Compound	Symmetry	System	Functional	Cell volume per atom [Å³/atom]	measured
tetragonal ZrIrGa$_5$	P4/mmm, no. 123	(001) in-plane biaxial strain of +1%	MACE-MPA-0 (machine-learned potential)	18	-
tetragonal AgAuZnSiS$_4$	I-4, no. 82	(001) in-plane biaxial strain of -1%	DFT-PBEsol	20	-
tetragonal MnFe$_{11}$Ag$_4$Pd$_2$Ni$_2$	I4mm, no. 107	-	DFT-r2SCAN	14	-
tetragonal Ba$_3$Lu$_2$Se$_6$	I4/mmm, no. 139	-	MACE-MPA-0 (machine-learned potential)	34	-
tetragonal Ti$_8$CuPdZn$_2$	I4/mmm, no. 139	-	DFT-r2SCAN	16	-
tetragonal La$_2$Ir$_3$InSi$_4$	P-4m2, no. 115	pressurized to 1.5 GPa	DFT-PBEsol	18	-
Pt2Si	P63/mmc	-	DFT-r2SCAN	15	Pt2Si (I4/mmm): volume = 15.49 Å³/atom (diffraction)
Ag6AsPO8	R3	-4.5% biaxial strain in the (10-10) plane	DFT-PBEsol	13	-